Within DFT-r2SCAN, tetragonal Cu$_2$GaBS$_4$ (space group I$\bar{4}$) (uniaxial [100] strain of +3%) (remark: without LO-TO splitting) is found to have a highest phonon wavenumber at q = 0 (without LO–TO splitting) of 598 cm^-1.
1T-HfS2 (space group P-3m1) (+1.5% biaxial strain in the (0001) plane) was studied in rev-vdW-DF2 (remark: without LO-TO splitting), where its highest phonon wavenumber at q = 0 (without LO–TO splitting) equals 320 cm^-1. Experiment gives unstrained HfS2 (P-3m1) a highest zone-centre phonon of 338 cm⁻¹ (Raman at room temperature).
Within MACE-MPA-0 (machine-learned potential), Cu2As (space group P4/nmm) (remark: without LO-TO splitting) is found to have a highest phonon wavenumber at q = 0 (without LO–TO splitting) of 196 cm^-1.
SrCaZnGa (space group F-43m) was studied in SevenNet-0 (machine-learned potential) (remark: without LO-TO splitting), where its highest phonon wavenumber at q = 0 (without LO–TO splitting) equals 139 cm^-1.